Computed values

Task: estimate the DFT (r2SCAN) result for the (001) surface of Pb3SSe2 [Immm] (19.2 Å film).
Answer: EA 4.09 eV

Task: estimate the DFT (r2SCAN) result for a neutral C vacancy in YLuB4C4 [P4/m] (40-atom cell).
Answer: mean outward NN displacement Δr around the defect 0.061 Å and maximum host-atom displacement 0.513 Å

Q: What does rSCAN give for a neutral N monovacancy (site 1 of 6) in GaAl5N6 [P3m1] (48-atom cell, from the pure elements) (remark: doubtful: it includes the strain energy of another functional's geometry)?
A: The E_form is 6.38 eV.

As measured, bulk MgGeO3 (Pbca) has an optical gap of 5.68 eV (polycrystal, 295 K, diffuse reflectance).
Task: estimate the DFT (LDA) result for the (0 0 1) facet of MgGeO3 [C2/m] (12.5 Å film).
Answer: theoretical minimum direct band gap 2.542 eV

Task: estimate the HSE06@PBE result for a neutral Sb-on-As antisite in RuSbAs [Pmn21] (under -1% of biaxial strain in the (010) plane (on the ordered crystal's own axes), 24-atom cell).
Answer: theoretical largest gap near EF 0.532 eV and theoretical energy of the lowest unoccupied state relative to the highest occupied state 0.532 eV

Q: What does DFT-PBE give for a Br-for-Te substitution (site 4 of 6) in a sheet of Bi3SbTe6 (1 in 12)?
A: The unit-cell parameter a is 4.382 Å, the lattice parameter b is 7.751 Å, the vertical distance between the top and bottom atoms is 7.493 Å, the ⟨d⟩ from the doped site to its 6 NNs is 3.299 Å and the relative variation of the area per atom is 1.766 %.

Q: What does DFT (r2SCAN) give for Li2RhPtGa4 [R-3m] (under +2% of biaxial strain in the (0001) plane ({111} on the underlying cubic axes))?
A: The density of states N(E) averaged over approximately EF ± 0.4 eV is 0.316 states/eV per atom.

Task: estimate the DFT-PBEsol result for the (0 0 1) facet of rock-salt ZnO (10.7 Å film).
Answer: surface energy per unit area 0.76 J/m2

Q: What does rSCAN give for the (001) surface of WMo2Si6 [C222] (6.6 Å film) (remark: doubtful: it includes the strain energy of another functional's geometry)?
A: The surface energy per unit area is 2.05 J/m2.

Q: What does DFT (LDA) give for the (1 0 0) facet of TaNbO5 [Pmn21] (7.6 Å film)?
A: The theoretical E_gap is 2.35 eV.

Q: What does DFT (LDA) give for Ta2WMoS8 [Pmm2]?
A: The density of states N(E) averaged over approximately EF ± 0.4 eV is 0.414 states/eV per atom.

Task: estimate the DFT-PBE result for a neutral Ti monovacancy (site 1 of 3) in Ba2SrTi3O9 [P4mm] (30-atom cell) (remark: doubtful: the moment doesn't fit the electron count, so bands are partly filled on this k-mesh).
Answer: total spin moment per cell 3.786 μ_B and largest local spin magnetic moment μ_spin 0.459 μ_B

When bulk Si (Fd-3m) is measured, the smallest direct gap is 3.4 eV (300 K).
Task: estimate the HSE06@PBE result for the (0001) facet of hexagonal diamond Si [P63/mmc] (12.6 Å film, hydrogen-capped).
Answer: theoretical minimum direct band gap 2.025 eV

Task: estimate the MEAM (force field) result for the (0001) facet of LiMg2 [P63/mmc] (22.7 Å film).
Answer: surface energy per unit area 0.72 J/m2

Q: What does DFT-PBEsol give for a 2D sheet of Pt4Se3STe4?
A: The average electron effective mass is 1.96 m0.

Q: What does DFT-PBE give for C substituting for N (site 4 of 8) in GeSi2N4 [Pm] (6.25% C)?
A: The total spin moment per cell is 1 μ_B and the largest local spin magnetic moment μ_spin is 0.700 μ_B.